Relaxed structures from a DFT study of Se on O's site in Si2ON2 (Cmc21)

They can include metastable forms and reference structures, such as a clean host or a free molecule. Learned potentials proposed many of the starting structures, and made any amorphous part.

A periodic cell (N32O15SeSi32, charge -2), relaxed in r2SCAN with forces of up to 0.12 eV/Å left:
80
Lattice="8.8846 -5.5009 0 -8.8846 -5.5009 0 0 -5.5009 -9.712" pbc="T T T"
Si -1.593 -10.2 -9.71
Si 1.591 -10.192 -9.708
O -4.465 -12.632 -9.477
O 4.47 -12.619 -9.483
O -0.002 -9.918 -9.5
N -2.528 -14.534 -9.062
N 2.548 -14.526 -9.061
N -7.029 -11.676 -8.967
N -2.022 -11.672 -8.958
N 2.029 -11.662 -8.956
N 7.028 -11.694 -8.969
N -2.467 -8.922 -8.969
N 2.457 -8.91 -8.966
Se 0.015 -13.793 -8.137
Si 6.052 -9.105 -7.351
Si -1.489 -11.94 -7.296
Si 1.491 -11.94 -7.296
Si -6.048 -9.097 -7.347
Si -2.888 -9.118 -7.306
Si 2.886 -9.113 -7.306
Si -1.572 -6.353 -7.285
Si 1.574 -6.345 -7.283
O -4.467 -9.391 -7.126
O 4.468 -9.388 -7.136
O 0.001 -6.646 -6.978
O 0 -11.638 -6.615
N -2.541 -13.102 -6.533
N 2.55 -13.092 -6.527
N -6.874 -10.366 -6.515
N -2.06 -10.381 -6.543
N 2.058 -10.376 -6.542
N 6.876 -10.373 -6.519
N -2.494 -7.604 -6.538
N 2.496 -7.598 -6.537
Si -1.569 -10.205 -4.917
Si 1.567 -10.199 -4.916
Si -2.852 -7.454 -4.862
Si -5.992 -7.433 -4.872
Si 2.852 -7.449 -4.861
Si 5.993 -7.443 -4.878
Si -1.584 -4.686 -4.872
Si 1.586 -4.679 -4.869
O -0.002 -9.82 -4.633
O -4.419 -7.119 -4.58
O 4.422 -7.122 -4.586
O 0 -4.358 -4.649
N -1.957 -11.704 -4.126
N 1.959 -11.694 -4.118
N -2.479 -8.958 -4.111
N 2.472 -8.95 -4.108
N 6.376 -8.951 -4.102
N -6.381 -8.94 -4.098
N -1.932 -6.2 -4.108
N 1.937 -6.192 -4.104
Si -7.327 -6.333 -2.456
Si 7.321 -6.346 -2.464
Si -2.83 -9.107 -2.432
Si 2.822 -9.101 -2.428
Si -1.579 -6.332 -2.431
Si 1.58 -6.324 -2.428
Si -2.898 -3.585 -2.432
Si 2.89 -3.574 -2.427
O -0.002 -12.251 -2.247
O -4.418 -9.417 -2.196
O 4.41 -9.423 -2.199
O 0.001 -6.628 -2.183
N -1.86 -10.329 -1.71
N 1.841 -10.313 -1.7
N -6.379 -7.556 -1.686
N -2.497 -7.578 -1.69
N 2.5 -7.569 -1.688
N 6.377 -7.57 -1.691
N -1.967 -4.824 -1.681
N 1.961 -4.815 -1.679
Si -1.282 -10.18 -0.037
Si 1.268 -10.151 -0.021
Si -2.881 -7.466 -0.009
Si 2.886 -7.457 -0.007
Si -2.83 -1.905 -0.005
Si 2.828 -1.893 0
